Simulation summary

## cubic TlMnCl3
HSE06, corrected for spin-orbit coupling results
E_form: -1.37 eV/atom

## tetragonal BiOBr (space group P4/nmm)
r2SCAN+D3 results
remark: the highest polar mode's
TO(Γ) frequency: 474 cm⁻¹

## brannerite-type MgV2O6
optB88-vdW results
atomic volume: 11.3 A^3/atom
measured: volume = 11.28 Å³/atom (diffraction)

## Ag8GeS6 (space group Pna21)
r2SCANh results
computed smallest valence-to-conduction band separation at the same k-point: 1.54 eV
measured: band gap = 1.39 eV (single crystal, photocurrent quantum yield spectra)

## In6S7 (space group P21/m)
optB86b-vdW results
computed band-gap energy: 0.13 eV
measured: band gap = 0.64 eV (single crystal, electrical conductivity and Hall coefficient against temperature)

## inverse Heusler Fe2CoSi
HSEsol results
atomic volume: 10.8 A^3/atom

## wurtzite CdSe
revPBE results
remark: of the electrons alone, at long wavelengths
refractive index (RI): 2.74
birefringence Δn: 0.0129
measured: refractive index = 2.45, size of the birefringence = 0.019 (single crystal, positive uniaxial)

## B1 PbTe
r2SCAN results
C33: 114 GPa
C44: 15.4 GPa
C66: 15.4 GPa
measured: C44 = 13.43 GPa (single crystal, 303.2 K)

## K2Mo2O7 (space group P-1)
r2SCAN0 results
E_form: -2.18 eV/atom

## PrScO3 (space group Pnma)
r2SCAN+D3 results
unit-cell edge length a: 5.794 Å
unit-cell parameter b: 8.027 Å
unit cell dimension c: 5.603 Å
measured: a = 5.78, b = 8.024, c = 5.607 Å (orthorhombic perovskite, Pnma setting, powder X-ray diffraction, on the paper's own axes)

## NdGaO3 (space group Pnma)
revPBE results
E_form: -2.43 eV/atom

## La4Cu6MnS10 (space group P-1)
MS2 results
E_form: -1.26 eV/atom

## Nowotny–Juza LiZnN
optB86b-vdW results
unit-cell edge length a: 4.887 Å
measured: a = 4.877 Å (fluorite type)

## Na2In2GeS6 (space group Cc)
r2SCANh results
atomic volume: 25.6 A^3/atom
measured: volume = 25.07 Å³/atom (293 K, diffraction)

## Rb3Ta2AsS11 (space group Cc)
vdW-DF2 results
E_form: -0.97 eV/atom

## hcp Mg (space group P63/mmc)
PBE0 results
bulk modulus B0: 38 GPa
measured: bulk modulus = 34 GPa (polycrystal, 298 K, approximate)

## enargite-type Cu3PS4
revTPSS results
unit-cell edge length a: 7.209 Å
unit-cell parameter b: 6.292 Å
unit cell dimension c: 6.045 Å
measured: a = 7.282, b = 6.339, c = 6.075 Å (diffraction, on the paper's own axes)

## ZnCo2O4 (space group Fd-3m)
HSE06+D3 results
maximum phonon frequency at Γ with the non-analytical term correction: 766 cm⁻¹

## Tl3CuNb2Se12 (space group P21/c)
HSE06 results
remark: it relaxed far from the starting structure
atomic volume: 28.9 A^3/atom
measured: volume = 26.09 Å³/atom (175 K, diffraction)

## α-alane (AlH3)
HSE06 results
E_form: -0.04 eV/atom
measured: formation enthalpy = -11.4 kJ/mol

## ferroelectric SrBi2Nb2O9
revPBE results
remark: without LO-TO splitting
highest-frequency Γ mode without LO–TO splitting: 831 cm⁻¹

## CaBi2 (space group Cmcm)
RPBE results
longitudinal velocity of sound: 2.65 km/s
transverse sound speed cT: 1.41 km/s
θD: 145 K
measured: Debye temperature = 157 K (orthorhombic ZrSi2 type, single crystal, calorimetric, low-temperature specific heat in 500 Oe)

## PbCu2O2 (space group C2/c)
SCAN results
computed smallest valence-to-conduction band separation at the same k-point: 0.84 eV
measured: band gap = 1.7 eV (powder, optical measurement)

## cubic Rb2S
PBE+D3 results
unit-cell edge length a: 7.708 Å
measured: a = 7.65 Å